DFT results

Measurements on unstrained GaBO3 (R-3c) find a volume of 8.53 Å³/atom (100 K, diffraction). Calculations on calcite-type GaBO3 (biaxial ε_∥ = +3%, (0001) plane) with MACE-MPA-0 (machine-learned potential) yield a volume of 9.3 Å³ per atom.